* MoZrN2 [P-3m1, no. 164]: PBE formation energy -0.84 eV per atom
* wurtzite InSb [P63mc], -1.5% biaxial strain in the (0001) plane, other dimensions held: PBEsol (remark: without LO-TO splitting) top zone-centre optical mode 182 cm^-1; vs measured: unstrained InSb (F-43m): highest zone-centre phonon 184.8 cm⁻¹
* Al4PAs2Sb [Pm], -2.25% biaxial strain in the (010) plane: GW (G0W0 from PBEsol) calculated band-gap energy 1.44 eV
* Nb5TaP6 [R32, no. 155], pressurized to 3 GPa: r2SCAN cell volume per atom 15.7 A^3/atom
* TiNbSi2 [Cmmm, no. 65], in the HfTiSi2 lattice: PBEsol (remark: doubtful) ⟨v_F⟩ 3.889 10⁵ m/s
* GeBi2S2Te2 [Imm2, no. 44]: PBE cell volume per atom 34.0 A^3/atom
* marcasite RuP2: PBEsol bulk modulus B 208 GPa
* ZB GaAs, under uniaxial strain of +0.8% in the [110] direction: LDA strain energy per atom 0.515 meV per atom, uniaxial stress σ (positive in tension) 0.926 GPa
* Tl4Ga4SSe7 [Pm], +3% biaxial strain in the (001) plane, other dimensions held: rev-vdW-DF2 strain energy per atom 11.34 meV per atom, average of the two in-plane principal stresses (tension taken as positive) 2.125 GPa
* GeSb2SeTe3, 2D slab, +1% in-plane biaxial strain: optB88-vdW strain energy per atom 1.510 meV per atom, mean in-plane 2D stress (positive = tensile) 1.049 N/m
* WTe2, sheet, +1% uniaxial strain in its plane, at right angles to a shortest lattice vector: PBEsol near-Fermi-level density of states (DOS, window half-width ≈ 0.2 eV) 0.185 states/eV per atom, strain energy per atom 1.285 meV per atom, uniaxial membrane stress (negative in compression) 1.112 N/m
* HfNi4Sn [F-43m], -1% biaxial strain in the (001) plane: r2SCAN theoretical density 11.16 g/cm³, mean nearest-neighbour (NN) spacing 2.529 Å, shortest Hf nearest-neighbour distance 2.812 Å, maximum first-shell bond length around hafnium 2.952 Å, strain perpendicular to the (001) plane 1.132 %
* NbTaTl2O6 [P4/mmm, no. 123], under uniaxial strain of +3% in the [110] direction: HSE06 calculated direct gap E_g,dir 0.568 eV
* AlTi3 [P6_3/mmc, no. 194], biaxially strained by -2.25% in the (0001) plane, cell otherwise fixed: MACE-MPA-0 (machine-learned potential) strain energy per atom 18.69 meV per atom, average of the two in-plane principal stresses (tension taken as positive) -8.490 GPa
* Au2Al [P63/mmc]: PBEsol cell volume per atom 16.3 A^3/atom
* matlockite-type BaFCl [P4/nmm], at 3 GPa: HSE06@PBE calculated direct gap E_g,dir 6.782 eV